Simulation summary

Q: What does SevenNet-0 (machine-learned potential) give for WMnO₄ (tungsten manganese oxide) (Cmmm, orthorhombic)?
A: The G_VRH is 47.82 GPa and the Young's modulus E in the Hill approximation is 126.7 GPa.

Task: estimate the SevenNet-0 (machine-learned potential) result for Fe₂CoPd₂Ni₃ intermetallic (C2/m, monoclinic).
Answer: G_VRH 51.26 GPa, Young's modulus E in the Hill approximation 134.7 GPa, polycrystalline Poisson's ratio ν (Hill average) 0.314, longitudinal acoustic velocity (polycrystalline average) 4.444 km s⁻¹, transverse wave speed cT in a polycrystalline solid 2.315 km s⁻¹ and Debye temperature from elastic constants 335.6 K

Task: estimate the PET-OMat-S (machine-learned potential) result for InAuSb₂ (indium gold antimonide) (R3m, rhombohedral).
Answer: G_VRH 6.72 GPa, Young's modulus E in the Hill approximation 19.17 GPa, stiffness matrix element C11 60.52 GPa, stiffness matrix element C12 37.70 GPa, stiffness matrix element C13 35.97 GPa and stiffness matrix element C33 52.12 GPa

Q: What does SevenNet-l3i5 (machine-learned potential) give for LiScTaS₄ (lithium scandium tantalum sulfide) (P2/m, monoclinic)?
A: The G_VRH is 22.37 GPa, the Young's modulus E in the Hill approximation is 57.10 GPa, the polycrystalline Poisson's ratio ν (Hill average) is 0.276, the longitudinal acoustic velocity (polycrystalline average) is 4.050 km s⁻¹, the transverse wave speed cT in a polycrystalline solid is 2.252 km s⁻¹ and the Debye temperature from elastic constants is 277.8 K.

Task: estimate the MACE-MPA-0 (machine-learned potential) result for HfMoCN (R3m).
Answer: G_VRH 114.2 GPa, Young's modulus E in the Hill approximation 296.1 GPa, stiffness matrix element C11 407.7 GPa, stiffness matrix element C12 193.0 GPa, stiffness matrix element C13 163.9 GPa and stiffness matrix element C33 339.0 GPa

Q: What does DFT-PBEsol give for SiGe (P3m1)?
A: The G_VRH is 56.27 GPa, the Young's modulus E in the Hill approximation is 137.2 GPa, the stiffness matrix element C11 is 163.9 GPa, the stiffness matrix element C12 is 47.10 GPa and the stiffness matrix element C13 is 31.77 GPa.

Q: What does DFT (LDA) give for L12-ordered Au₃Ag?
A: The G_VRH is 33.44 GPa, the Young's modulus E in the Hill approximation is 94.23 GPa, the stiffness matrix element C11 is 191.7 GPa, the stiffness matrix element C12 is 162.2 GPa, the stiffness matrix element C44 is 57.27 GPa and the polycrystalline Poisson's ratio ν (Hill average) is 0.409.

Q: What does SevenNet-0 (machine-learned potential) give for Mg₃Cu₅O₈ (magnesium copper oxide) (Pm, monoclinic)?
A: The G_VRH is 17.80 GPa, the Young's modulus E in the Hill approximation is 50.72 GPa, the polycrystalline Poisson's ratio ν (Hill average) is 0.425, the longitudinal acoustic velocity (polycrystalline average) is 5.492 km s⁻¹, the transverse wave speed cT in a polycrystalline solid is 1.982 km s⁻¹ and the Debye temperature from elastic constants is 293.7 K.

Task: estimate the DFT-PBE result for CsRbSnBr₆ (cesium rubidium tin bromide) (F4̄3m, cubic).
Answer: G_VRH 4.29 GPa, Young's modulus E in the Hill approximation 10.98 GPa, stiffness matrix element C11 12.57 GPa, stiffness matrix element C12 6.18 GPa and stiffness matrix element C44 5.22 GPa

Task: estimate the SevenNet-0 (machine-learned potential) result for CoAuSi₂ (cobalt gold silicide) (Pmn2₁, orthorhombic) (remark: doubtful: it relaxed to a cell whose proportions differ from the given one's by over 8%).
Answer: G_VRH 28.54 GPa, Young's modulus E in the Hill approximation 79.98 GPa, polycrystalline Poisson's ratio ν (Hill average) 0.401, longitudinal acoustic velocity (polycrystalline average) 4.361 km s⁻¹, transverse wave speed cT in a polycrystalline solid 1.772 km s⁻¹ and Debye temperature from elastic constants 246.3 K

Q: What does DFT (LDA) give for ScInN2 (P4/mmm)?
A: The G_VRH is 128.8 GPa, the Young's modulus E in the Hill approximation is 320.9 GPa, the stiffness matrix element C11 is 408.9 GPa, the stiffness matrix element C12 is 95.70 GPa and the stiffness matrix element C13 is 136.3 GPa.

Q: What does DFT-PBEsol give for TiSiO₄ (titanium orthosilicate) (F4̄3m, cubic)?
A: The G_VRH is 25.68 GPa, the Young's modulus E in the Hill approximation is 71.74 GPa, the stiffness matrix element C11 is 138.5 GPa, the stiffness matrix element C12 is 104.6 GPa and the stiffness matrix element C44 is 33.91 GPa.

Task: estimate the PBE+D3(BJ) result for zinc-blende GaAs (F-43m).
Answer: G_VRH 42.46 GPa, Young's modulus E in the Hill approximation 105.6 GPa, stiffness matrix element C11 107.3 GPa, stiffness matrix element C12 49.04 GPa and stiffness matrix element C44 54.69 GPa
In the lab, it shows a shear modulus of 46.6 GPa, a Young's modulus of 120 GPa (zincblende), a C11 of 118.8 GPa (single crystal, 298 K, adiabatic), a C12 of 53.4 GPa (300 K) and a C44 of 59.4 GPa (zincblende, single crystal, pure).

Q: What does SevenNet-l3i5 (machine-learned potential) give for Ru₂PtNiSi₈ (ruthenium platinum nickel silicide) (R3m, rhombohedral)?
A: The G_VRH is 18.53 GPa, the Young's modulus E in the Hill approximation is 53.50 GPa, the stiffness matrix element C11 is 166.7 GPa, the stiffness matrix element C12 is 136.5 GPa, the stiffness matrix element C13 is 154.8 GPa and the stiffness matrix element C33 is 241.3 GPa.

Task: estimate the rigid-ion Morse (force field) result for ordered Mg₀.₂Zn₀.₈O (I4̄m2, tetragonal).
Answer: G_VRH 36.24 GPa, Young's modulus E in the Hill approximation 100.4 GPa, stiffness matrix element C11 216.3 GPa, stiffness matrix element C12 83.16 GPa, stiffness matrix element C13 135.4 GPa and stiffness matrix element C33 163.8 GPa

Q: What does PET-OMAD-S (machine-learned potential) give for Cd₄S₂SeTe (Cmmm, orthorhombic)?
A: The G_VRH is 29.65 GPa and the Young's modulus E in the Hill approximation is 77.54 GPa.

Task: estimate the DFT-r2SCAN result for V₃InN₄ (vanadium indium nitride) (Pm3̄m, cubic) (remark: not the ground state; doubtful).
Answer: G_VRH 109.9 GPa, Young's modulus E in the Hill approximation 285.7 GPa, stiffness matrix element C11 385.6 GPa, stiffness matrix element C12 163.4 GPa, stiffness matrix element C44 109.2 GPa and polycrystalline Poisson's ratio ν (Hill average) 0.299

Task: estimate the PET-OMat-S (machine-learned potential) result for GdPt₂AgZn₂ intermetallic (Imm2, orthorhombic).
Answer: G_VRH 45.65 GPa and Young's modulus E in the Hill approximation 120.7 GPa

Q: What does DFT-PBE give for germanium-I?
A: The G_VRH is 44.04 GPa, the Young's modulus E in the Hill approximation is 106.2 GPa, the stiffness matrix element C11 is 104.4 GPa, the stiffness matrix element C12 is 37.87 GPa, the stiffness matrix element C44 is 53.13 GPa and the polycrystalline Poisson's ratio ν (Hill average) is 0.205.
In experiments on it, the shear modulus is 52 GPa (diamond cubic, 300 K, square root of c44(c11-c12)/2 from single-crystal constants), the Young's modulus is 131.6 GPa (isotropic aggregate from single-crystal elastic constants), the C11 is 129 GPa (single crystal, 300 K), the C12 is 48 GPa (single crystal, 300 K), the C44 is 68 GPa (diamond, 300 K) and the Poisson's ratio is 0.278 (diamond cubic, 125 to 375 K).

Q: What does DFT-PBEsol give for cubic barium zirconate (starting from the Amm2 structure)?
A: The G_VRH is 98.98 GPa, the Young's modulus E in the Hill approximation is 246.9 GPa, the stiffness matrix element C11 is 322.6 GPa, the stiffness matrix element C12 is 83.19 GPa and the stiffness matrix element C44 is 87.15 GPa.
In the lab, BaZrO3 (Pm-3m) shows a shear modulus of 103 GPa (cubic perovskite) and a Young's modulus of 240.5 GPa (polycrystal, 96% dense, 298 K).

Task: estimate the SevenNet-0+D3(BJ) (machine-learned potential) result for SnGeSi2O8 (Cmm2).
Answer: G_VRH 130.9 GPa and Young's modulus E in the Hill approximation 330.4 GPa

Task: estimate the SevenNet-0 (machine-learned potential) result for ordered NiGe₀.₂₅Si₀.₇₅ (Pm, monoclinic).
Answer: G_VRH 35.58 GPa and Young's modulus E in the Hill approximation 99.24 GPa

Q: What does SevenNet-l3i5 (machine-learned potential) give for HfCoSi2 (Pmma)?
A: The G_VRH is 62.63 GPa, the Young's modulus E in the Hill approximation is 164.8 GPa, the polycrystalline Poisson's ratio ν (Hill average) is 0.316, the longitudinal acoustic velocity (polycrystalline average) is 5.361 km s⁻¹, the transverse wave speed cT in a polycrystalline solid is 2.782 km s⁻¹ and the Debye temperature from elastic constants is 375.4 K.

Q: What does SevenNet-l3i5 (machine-learned potential) give for YNbO₄ (yttrium niobate) (Cmmm, orthorhombic)?
A: The G_VRH is 68.60 GPa and the Young's modulus E in the Hill approximation is 180.8 GPa.

Q: What does MACE-MPA-0 (machine-learned potential) give for Ag₂CoSn intermetallic (Pm, monoclinic)?
A: The G_VRH is 20.86 GPa and the Young's modulus E in the Hill approximation is 57.42 GPa.

Task: estimate the PET-OMat-S (machine-learned potential) result for Ni₇Al₂Ge₂ (nickel aluminum germanide) (P6̄m2, hexagonal).
Answer: G_VRH 56.12 GPa, Young's modulus E in the Hill approximation 150.6 GPa, stiffness matrix element C11 264.7 GPa, stiffness matrix element C12 158.2 GPa, stiffness matrix element C13 75.89 GPa and stiffness matrix element C33 280.3 GPa

Q: What does CHGNet 0.3.0 (machine-learned potential) give for Ba2HfO4 (I4/mmm)?
A: The G_VRH is 45.47 GPa, the Young's modulus E in the Hill approximation is 118.9 GPa, the stiffness matrix element C11 is 192.7 GPa, the stiffness matrix element C12 is 55.47 GPa, the stiffness matrix element C13 is 67.55 GPa and the stiffness matrix element C33 is 162.5 GPa.

Task: estimate the MACE-MPA-0 (machine-learned potential) result for Fe₂Co₃Pt₃ intermetallic (Pmmm, orthorhombic).
Answer: G_VRH 96.35 GPa and Young's modulus E in the Hill approximation 250.7 GPa

Task: estimate the SevenNet-l3i5 (machine-learned potential) result for ScYTa₂O₈ (scandium yttrium tantalum oxide) (C2, monoclinic).
Answer: G_VRH 59.12 GPa, Young's modulus E in the Hill approximation 156.8 GPa, polycrystalline Poisson's ratio ν (Hill average) 0.326, longitudinal acoustic velocity (polycrystalline average) 5.639 km s⁻¹, transverse wave speed cT in a polycrystalline solid 2.866 km s⁻¹ and Debye temperature from elastic constants 417.8 K

Task: estimate the PET-OMAD-S (machine-learned potential) result for Y3InGa2N6 (P3m1).
Answer: G_VRH 37.64 GPa, Young's modulus E in the Hill approximation 102.7 GPa, stiffness matrix element C11 174.6 GPa, stiffness matrix element C12 97.66 GPa, stiffness matrix element C13 103.7 GPa and stiffness matrix element C33 182.3 GPa

Q: What does rigid-ion Morse (force field) give for ordered Sn₀.₅Si₀.₅O₂ (P2₁, monoclinic) (remark: doubtful: it relaxed to a cell whose proportions differ from the given one's by over 8%)?
A: The G_VRH is 30.20 GPa, the Young's modulus E in the Hill approximation is 62.80 GPa, the polycrystalline Poisson's ratio ν (Hill average) is 0.040, the longitudinal acoustic velocity (polycrystalline average) is 3.959 km s⁻¹, the transverse wave speed cT in a polycrystalline solid is 2.741 km s⁻¹ and the Debye temperature from elastic constants is 363.9 K.

Task: estimate the PET-MAD-S 1.6 (machine-learned potential) result for NbSi₂C₃ (P3m1, trigonal).
Answer: G_VRH 112.7 GPa, Young's modulus E in the Hill approximation 285.5 GPa, stiffness matrix element C11 384.5 GPa, stiffness matrix element C12 86.70 GPa, stiffness matrix element C13 119.3 GPa and stiffness matrix element C33 425.3 GPa